{"formula": "1H-CaAlSi", "sg": "P-6m2", "xc": "PBE", "net magnetization [μB/atom]": 0.00}
{"formula": "α-polonium (12-32)", "xc": "r²SCAN+rVV10", "WF [eV]": 4.54}
{"formula": "Ir3Ga", "sg": "Pm-3m", "xc": "r2SCAN", "ρ [g/cm³]": 18.86, "decomposition energy (negative if stable) [meV/atom]": 170, "E_coh [eV per atom]": 6.10, "density of states at the Fermi level [per eV per atom]": 1.16}
{"formula": "platinum (111)", "xc": "VASP (RPBE)", "lowest second-layer exchange energy [eV]": 0.00, "deviation of OH above the scaling line [eV]": 0.29, "overpotential for the oxygen reduction reaction [V]": 0.635, "HER overpotential η_HER [V]": 0.19}
{"formula": "Ir2 W1 (010)", "sg": "#11", "xc": "learned potential, on a structure that it relaxed and DFT didn't", "N adsorption energy from a machine-learned potential (structure relaxed with the same potential) [eV]": -1.22, "O adsorption energy from a machine-learned potential (structure relaxed with the same potential) [eV]": -1.09, "adsorption energy of N relative to that of O from a machine-learned potential (structures relaxed with the same potential) [eV]": -0.13}
{"formula": "Na2SO4 (sodium sulphate)", "sg": "#63", "xc": "r2SCAN", "net magnetization [μB/atom]": 0.00}
{"formula": "cubic GaN doped with magnesium to a concentration of 10^18 cm⁻³ and grown at 1350 °C and anion share 1", "xc": "Our DFT code (r²SCAN)", "position of the Fermi level at room temperature [eV]": 0.136}
{"formula": "TmB2C2", "sg": "P4/mbm", "xc": "r2SCAN", "remark": "4f moments left out", "net magnetization [μB/atom]": 0.00}
{"formula": "Ge1 La1 Pt1 Si2", "sg": "#107", "xc": "r2SCAN", "E_f [eV per atom]": -0.84}
{"formula": "Ge2 Ni2 Sm1 (103)", "sg": "#139", "xc": "RPBE", "energy of hydrogen adsorption with the revised Perdew–Burke–Ernzerhof (RPBE) functional [eV]": 0.08, "energy of nitrogen adsorption with the revised Perdew–Burke–Ernzerhof (RPBE) functional [eV]": 0.23, "hydrogen adsorption energy minus nitrogen adsorption energy calculated with the RPBE functional [eV]": -0.14}
{"formula": "umangite (Cu3Se2)", "xc": "r2SCAN", "V/N [Å^3/atom]": 17.3, "measured": "volume = 17.54 Å³/atom (diffraction)"}
{"formula": "tetragonal Na3PS4", "sg": "P-421c", "xc": "HSE06", "calculated E_gap [eV]": 3.38, "measured": "band gap = 4.05 eV (powder, UV-vis diffuse reflectance)"}
{"formula": "Pt3 Si1", "sg": "#140", "xc": "r2SCAN", "ρ [g/cm³]": 17.29, "E_coh [eV per atom]": 5.92, "density of states at the Fermi level [per eV per atom]": 0.19, "measured": "Pt3 Si1 (phase not stated): density = 17.549 g/cm³ (X-ray)"}
{"formula": "B4 C3 La3 Ni4", "sg": "#139", "xc": "r2SCAN", "E_f [eV per atom]": -0.43}
{"formula": "Mo2BC", "sg": "Cmcm", "case": "(010) surface", "xc": "PET-MAD, on a structure that it relaxed and DFT didn't", "H adsorption energy from a machine-learned potential (structure relaxed with the same potential) [eV]": -0.10, "C adsorption energy from a machine-learned potential (structure relaxed with the same potential) [eV]": 2.84, "ΔE_ads of CH3 (ML potential for both geometry optimisation and energy) [eV]": 0.49}
{"formula": "Cs2YbI2Br2", "sg": "I4/mmm", "case": "(103) surface", "xc": "r²SCAN+rVV10", "remark": "perhaps lowered by a distortion", "E_surf [J m-2]": 0.25}
{"formula": "Mg2 O4 Pt1", "sg": "#74", "xc": "r2SCAN", "V/N [Å^3/atom]": 11.1}
{"formula": "Li2NH (lithium imide)", "sg": "#63", "xc": "r²SCAN+rVV10", "net magnetization [μB/atom]": 0.00}
{"formula": "1-micron-thick GaAs with 2E15/cm³ doping", "xc": "golden-rule ionisation rates on PBE orbitals with energies matched to HSE06", "electron impact ionization threshold [eV]": 3.29}
{"formula": "MoAl12", "sg": "Im-3", "case": "(110) surface", "xc": "r2SCAN", "WF [eV]": 4.02}
{"formula": "delta′-LiAl3 (221)", "sg": "#221", "xc": "r²SCAN+rVV10", "E_surf [J m-2]": 1.05}
{"formula": "GaAs:Zn (N_Zn = 10^19.55 cm⁻³, T_growth = 875 °C, anion share = 0.45)", "xc": "VASP (PBEsol with hybrid band edges)", "remark": "in holes, at the solubility limit", "doping limit in cm⁻³ (log10)": 19.94}
{"formula": "Tb2Co2Al", "sg": "Immm", "xc": "r2SCAN", "remark": "4f moments left out", "maximum on-site magnetic moment [Bohr magnetons]": 1.19, "volume magnetization μ_0M [T]": 0.00, "abs((N_↑ − N_↓)/(N_↑ + N_↓)) at E_F [%]": 0.0, "energy of the lowest non-ferromagnetic order relative to the ferromagnetic state [meV per magnetic atom]": -11, "measured": "ordered moment = 8.86 μB (for Tb, give or take 0.15, at 2 K, by neutron diffraction, on a polycrystal)"}
{"formula": "Br1 Ge1 I1", "sg": "#166", "xc": "HSE06+D3", "calculated E_g^dir [eV]": 2.81, "ρ [g/cm³]": 4.94, "decomposition energy (negative if stable) [meV/atom]": 12}
{"formula": "Ba1 Be3 O4", "sg": "#190", "xc": "r2SCAN", "self-trapping energy E_ST for electrons [eV]": 0.49, "self-trapped electron level depth [eV]": 1.62}
{"formula": "SrTiF6", "sg": "R-3m", "xc": "r2SCAN", "hole self-trapping energy [eV]": 1.59, "hole polaron level depth (ε_pol − E_VBM) [eV]": 4.26}
{"formula": "Al1 Li1 Mg2 Se4", "sg": "#7", "xc": "r2SCAN", "ρ [g/cm³]": 3.35, "decomposition energy (negative if stable) [meV/atom]": 4, "E_coh [eV per atom]": 3.70}
{"formula": "Ba3 Ge1 O1 (110)", "sg": "#221", "case": "differently terminated", "xc": "PBE", "E_surf [J m-2]": 0.69}
{"formula": "zincblende boron arsenide", "case": "interstitial H atom", "xc": "the study of a defect in HSE06 (on r²SCAN's structures)", "HSE06 donor charge transition level below the conduction band minimum [eV]": 0.98, "defect acceptor ionization energy E_A − E_V calculated with HSE06 [eV]": 1.16, "depth of the deepest CTL from the closest band edge (HSE06 hybrid functional) [eV]": 0.85}
{"formula": "epsilon-Ag3Sn (100)", "xc": "r2SCAN", "E_surf [J m-2]": 0.80}
{"formula": "LuHfF7", "sg": "P21", "xc": "r2SCAN", "ρ [g/cm³]": 6.04, "decomposition energy (negative if stable) [meV/atom]": 14, "E_coh [eV per atom]": 6.08}
{"formula": "Ce3 Li1 N3 Te2", "sg": "#160", "xc": "r²SCAN+rVV10", "ρ [g/cm³]": 6.67, "decomposition energy (negative if stable) [meV/atom]": 108, "E_coh [eV per atom]": 5.39}